WTe$_2$, Sb$_\text{Te}$ in a sheet, 1 in 24
functional: HLE17
remark: doubtful
work function: 5.96 eV

ordered Mg$_{0.75}$Cd$_{0.25}$S (P$\bar{4}$3m, #215), Tl$_\text{Cd}$, 1 in 8
functional: r2SCAN meta-GGA
net spin moment of the cell: 1 μB
largest spin moment on one atom: 0.219 μB

Ni$_6$Zn$_8$Ga(10$\bar{1}$1) (R$\bar{3}$, #148), 11.1 Å film
functional: SOGGA
theoretical band gap: 0.00 eV

Cu$_2$Ni$_3$Sn$_2$(010) (Cm, #8), 5.8 Å film
functional: r2SCAN meta-GGA
surface energy: 1.17 J/m2

V$_3$W$_2$Al(110) (P4/mmm, #123), 8.8 Å film
functional: r2SCAN+D3(BJ)
work function: 4.92 eV

TiTe2 (P63mc), sheet, 3 layers
functional: vdW-DF-cx
theoretical band gap: 0.00 eV
measured: bulk TiTe2 (P-3m1): band gap 0 eV (metallic, no gap)

Hf4SiN3 (P63/mmc), C substituting for N (site 1 of 2), 1 in 18
functional: r2SCAN+SOC
remark: doubtful: the k-mesh, or the interpolation on it, may be too coarse
density of states within about 0.4 eV of the Fermi level: 0.339 states/eV per atom

BaMnWO$_6$(11$\bar{2}$0) (P312, #149), 10.2 Å film
functional: LDA+U
electron affinity: 4.84 eV

Sr2SnO4 (Cmce), Ag substituting for Sr, 1 in 8
functional: HSE06 hybrid DFT
theoretical widest gap near the Fermi level: 2.220 eV
theoretical gap between filled and empty levels: 1.698 eV
net spin moment of the cell: 1 μB
largest spin moment on one atom: 0.368 μB
measured: undoped Sr2SnO4 (Cmce): optical gap 4.6 eV (roughly, at an unstated temperature, by optical absorption)

RbAlC2O6 (R-3), Co substituting for Al, 1 in 4
functional: r2SCAN meta-GGA
net spin moment of the cell: 4 μB
largest spin moment on one atom: 3.066 μB

GeSi$_8$C (R3m, #160)
functional: DFT (PBEsol)
remark: without LO-TO splitting
highest zone-center phonon frequency: 725 cm-1

MoPt$_3$ (P6$_3$/mmc, #194)
functional: r2SCAN meta-GGA
lattice constant a: 5.526 Å
lattice constant c: 4.613 Å
density: 18.55 g/cm³
mean distance to the nearest neighbour: 2.707 Å
mean distance from Mo to its 12 nearest neighbours: 2.772 Å

BiSO (I4/mmm, #139)
functional: SOGGA
remark: doubtful: the gap is so narrow that the bands may be inverted
mean electron effective mass: 0.32 m_e

ordered InAs$_{0.75}$Sb$_{0.25}$ (P$\bar{4}$m2, #115), neutral V$_\text{Sb}$, 32-atom cell, from the pure elements
functional: HSE06 hybrid DFT
remark: doubtful: it includes the strain energy of another functional's geometry
formation energy: 2.70 eV

LaRhGe (C2/m)
functional: TM
remark: doubtful: it includes the strain energy of another functional's geometry
formation energy: -0.86 eV/atom

TaPt, (110) slab, about 9 Å thick ({11-22} on the underlying hexagonal axes), with Ni for the outermost Pt
functional: r2SCAN meta-GGA
work function: 4.32 eV

MgHN(110) (Ama2, #40), 3.5 Å film
functional: mBEEF
electron affinity: 2.43 eV

FeCoPt4Ni2 (I4/mmm), (100) surface, 7.6 Å film
functional: r2SCAN meta-GGA
density of states within about 0.2 eV of the Fermi level: 0.881 states/eV per atom
spin polarisation near the Fermi level: -49.19 %
largest spin moment on one atom: 3.459 μB

BaSn5Te6 (C2/m)
functional: DFT-LDA
hole mass (harmonic mean over directions): 0.118 m_e

ZrS$_2$Br$_2$ (C2/m, #12), 2D slab, 1 layer
functional: r2SCAN+D3(BJ)
formation energy: -1.48 eV/atom

Ta2Nb2CN3 (P-3m1), O substituting for N (next to 6 Ta), 8.33% O
functional: PBEsol+DMFT
largest lasting moment of a d shell in the paramagnet: 0.060 μB
largest instantaneous moment of a d shell: 1.647 μB

ordered Hf$_{0.5}$Zr$_{0.25}$Ti$_{0.25}$O$_2$ (P$\bar{4}$2m, #111), neutral F$_\text{i}$, 24-atom cell
functional: DFT (PBEsol)
theoretical widest gap near the Fermi level: 3.333 eV
theoretical gap between filled and empty levels: 0.000 eV

Ca$_5$As$_4$P$_4$(010) (C2/m, #12), 6.0 Å film
functional: r2SCAN+D3(BJ)
surface energy: 0.84 J/m2

RhMn3Te8, sheet
functional: HSE06 hybrid DFT
density of states within about 0.4 eV of the Fermi level: 0.262 states/eV per atom
spin polarisation near the Fermi level: 47.64 %
largest spin moment on one atom: 3.710 μB

Mo$_2$Ir$_3$Rh$_3$ (P$\bar{6}$m2, #187), Pt$_\text{Ir}$, 1 in 9
functional: HSE06 hybrid DFT
remark: doubtful: it includes the strain energy of another functional's geometry
substitution energy: 0.27 eV

MgLaAgIn(110) (F$\bar{4}$3m, #216), 5.1 Å film
functional: HSE03+SOC
theoretical band gap: 0.00 eV

mullite-type Bi$_2$Fe$_4$O$_9$, S$_\text{O}$ (site 3 of 4), 1 in 18
functional: r2SCAN+rVV10
remark: not the ground state
net spin moment of the cell: 40 μB
largest spin moment on one atom: 4.071 μB

Cu$_3$InP$_2$O$_8$ (C2/m, #12)
functional: DFT (PBEsol)
mean electron effective mass: 0.59 m_e

PbSnO3 (R-3c), (11-20) surface, 8.7 Å film
functional: HSE06 hybrid DFT
ionization energy: 6.24 eV

NbFeNi$_2$(100) (I4/mmm, #139), 9.0 Å film
functional: HSEsol
remark: doubtful
work function: 4.29 eV

Au$_4$InSn$_2$(010) (Pbam, #55), 15.6 Å film
functional: HSE06 hybrid DFT
work function: 4.38 eV

Ti$_5$In$_6$(001) (Immm, #71), 13.2 Å film
functional: DFT (PBEsol)
work function: 3.97 eV